Calculated properties

Y$_2$PaRu$_2$ (C2/c, no. 15) was studied in phonons alone in r²SCAN, at 300 K, where its electron mean free path λ at 300 K (r2SCAN) equals 1.0 nm. The (1 0 $\bar{1}$) facet of Cs$_2$MgSnTe$_4$ (C2/c, no. 15) was studied in r²SCAN+rVV10, where its specific surface energy equals 0.25 J m-2. Within a learned potential, Reuss's bound at 300 K, on a structure that the potential relaxed and DFT didn't, NiMn$_5$N$_5$ (P4/mmm, no. 123) is found to have a K$_R$ (300 K, MLIP) of 151.3 GPa. Within r²SCAN, half-Heusler MnIrSn is found to have a calculated E$_{gap}$ of 0.00 eV. RbK3Hg4Sb4Te10Se2 (Pm) was studied in r²SCAN, where its volume equals 38.1 A^3/atom. Within r²SCAN+DMFT at 600 K with a fixed double counting, paramagnetic, with an assumed rate for phonons, MnFeB (C2/m, no. 12) (double counting: fixed, bands: r2scan, kelvin: 600) is found to have a DMFT resistivity at 600 K of 73 μΩ-cm and a DMFT Seebeck coefficient at 600 K of 0.0 μV/K. Within r²SCAN, ordered Hf$_{0.875}$Zr$_{0.125}$O$_2$ (P1, no. 1) is found to have a shear modulus of elasticity of 117 GPa and a modulus of elasticity in tension of 298 GPa. Within r²SCAN+U+rVV10, NiGaAlO$_4$ (Imma, no. 74) (temperature: 300) is found to have a four-phonon contribution to the total scattering rate of heat-carrying phonons at 300 K (BTE, r2SCAN+U) of 2.2 % and a Λ$_{50}$ (r2SCAN+U phonon BTE, 300 K) of 178.8 nm. Ga$_2$Al$_3$B$_3$O$_{12}$ (P2$_1$/c, no. 14) was studied in r²SCAN, where its formation energy equals -2.71 eV per atom. In the lab, Ca3SiO (Pnma) shows a band gap of 0.87 eV (powder, diffuse reflectance). Ca$_3$SiO (Pnma, no. 62) was studied in HSE06, where its calculated E$_g$^dir equals 0.63 eV, its mass per unit volume equals 2.62 g/cc and its energy relative to competing phases equals -17 meV atom⁻¹. AcAs (Fm$\bar{3}$m, no. 225) was studied in r²SCANh, where its formation energy equals -1.85 eV per atom. Hg$_2$BeTe$_3$ (Cc, no. 9) (temperature: 900, bands: hse06, carriers: electrons, doping: 19) was studied in AMSET without the carriers' screening of phonons (r²SCAN's bands fitted to HSE06's, with spin-orbit coupling), where its ratio of POP to total scattering rate for electrons in the pristine crystal at T = 900 K equals 94 %, its electron POP scattering rate at 900 K (undoped crystal) equals 89.8 per ps, its n-type electrical conductivity from AMSET at a carrier density of 10¹⁹ cm⁻³ and T = 900 K equals 170 S/cm and its AMSET thermopower at n = 10¹⁹ cm⁻³ and T = 900 K equals -177 μV/K. Zr$_5$AlGe$_2$N (Cmcm, no. 63) was studied in r²SCAN, where its volume equals 17.8 A^3/atom. Within r²SCAN, Hf$_3$Ge$_2$ (P4/mbm, no. 127) is found to have a mass per unit volume of 12.06 g/cc, an energy relative to competing phases of -13 meV atom⁻¹, an E$_{coh}$ of 6.13 eV per atom and a total density of states (TDOS) at E$_F$ of 0.61 per eV per atom. BaRh2B2 (I4/mmm) was studied in r²SCAN, where its magnetization M equals 0.00 μ_B/atom. Within r²SCAN, the (1 1 0) facet of CoOs$_2$As$_6$ (P$\bar{1}$, no. 2) (no spin) is found to have a specific surface energy of 1.49 J m-2.